Formula & Symmetry & Case & Functional & Remark & Result & lab value \\
\hline
CsAg2CeCl6 & R3 & - & PBEsol & - & bulk modulus B 28 GPa & - \\
Mg$_2$AgAlTe$_4$ & I-42m, #121 & - & PBEsol+D3(BJ) & - & average volume per atom 30.4 Å^3/atom & - \\
SrCaO$_2$ & I4$_1$/amd, #141 & - & r2SCAN & - & formation energy from the elements -3.10 eV per atom & - \\
AlPd$_2$Cu & Fm-3m, #225 & - & MACE-MPA-0 (machine-learned potential) & without LO-TO splitting & highest phonon wavenumber at q = 0 (without LO–TO splitting) 232 cm^-1 & - \\
Ga & Cmcm & - & LDA & - & average volume per atom 17.5 Å^3/atom & volume 18.68 Å³/atom (257 K, diffraction) \\
HgZnSe$_2$ & P-4m2, #115 & under 3 GPa & TASK & - & calculated energy gap 1.17 eV & - \\
CrTi2SiC4 & P3m1 & - & PET-OMat-S (machine-learned potential) & - & elastic stiffness constant C$_{44}$ 58.68 GPa; Poisson's ratio (Voigt–Reuss–Hill average) 0.329; v$_L$ (polycrystal) 8.113 km s⁻¹; isotropic aggregate V$_S$ 4.093 km s⁻¹; elastic Debye temperature θ$_D$ 598.1 K & - \\
Sn3Ge4C & P3m1 & at 1.5 GPa & r2SCAN & - & min. optical phonon freq. at Γ (imag. as negative) 31.51 cm^-1 & - \\
TiSiC$_2$ & R3m, #160 & biaxially strained by +2% in the (0001) plane & r2SCAN & - & static relative permittivity 18.3 & - \\
B2 PdCu & Pm-3m, #221 & under 8 GPa & PBEsol & - & average volume per atom 12.5 Å^3/atom & PdCu (Pm-3m) at ambient pressure: volume 13.34 Å³/atom (diffraction) \\
Ti$_4$CoCu$_3$ & P4mm, #99 & - & LDA & - & DOS within ~0.2 eV of E$_F$ 0.803 states/eV per atom & - \\
Cs$_2$CdS$_2$ & Ibam, #72 & biaxially strained by +0.8% in the (010) plane & LDA & - & E(ε) − E(0) 0.616 meV/atom; half-trace of the in-plane stress tensor (compression negative) 0.381 GPa & - \\
Sr2AsBr & R-3m & - & r2SCAN & - & conduction-band effective mass 0.44 m_0 & - \\
Ta$_4$Nb$_3$W & P4/mmm, #123 & - & PBEsol & without LO-TO splitting & highest phonon wavenumber at q = 0 (without LO–TO splitting) 211 cm^-1 & - \\
In3Al2N5 & R3m & - & r2SCAN & - & min. optical phonon freq. at Γ (imag. as negative) 57.71 cm^-1; mean phonon thermal conductivity κ$_{ph}$ at a temperature of 300 K 47.59 W m-1 K-1; κ$_L$ (⊥ c, 300 K) 60.14 W m-1 K-1; κ$_l$,avg (300 K, no isotope scattering) 47.89 W m-1 K-1 & - \\
SrPb3S4 & R-3m & +0.5% uniaxial strain along [1-100] & r2SCAN & - & lattice parameter a 4.256 Å; lattice parameter c 41.49 Å; density ρ 6.430 g/cm³; mean nearest-neighbour (NN) spacing 2.995 Å; shortest S nearest-neighbour distance 2.993 Å; longest center-to-vertex distance in the S coordination polyhedron 3.021 Å & - \\